DFT results

## EuPt4Ag (F-43m)
r2SCAN results
remark: not the ground state
computed band gap: 0.00 eV

## Cd2Hg2STe3 (P3m1), +1% equibiaxial strain in (0001)
PBEsol results
computed band gap: 0.00 eV

## Al5Cd (Pmma)
HSE06 results
computed band gap: 0.00 eV

## VHfTaSe6 (R3)
PBEsol+DMFT results
computed band gap: 0.00 eV

## Cd2Sn2SiO8 (C2/m), at 5 gigapascals
PBEsol results
computed band gap: 1.12 eV

## Pt2AgAuGa4 (Pm)
HISS+SOC results
computed band gap: 0.00 eV

## TaNb2Mo2W6 (Cm), -2% biaxial strain in the (100) plane
HSE03 results
computed band gap: 0.00 eV

## B19 TiPd (Pmma), uniaxial [001] strain of -0.5%
r2SCAN results
computed band gap: 0.00 eV

## NbW2S2Se4 (P3m1)
rev-vdW-DF2 results
computed band gap: 0.00 eV

## Cu2ZnI4 (Fmm2)
LDA+U results
computed band gap: 2.02 eV
experimental value: Cu2ZnI4 (I-42m): band gap = 3.1 eV (film, optical absorption)

## C7H6N2 (P21)
rVV10 results
computed band gap: 3.15 eV

## CO2-III (Cmce)
r2SCAN+D3(BJ) results
computed band gap: 7.30 eV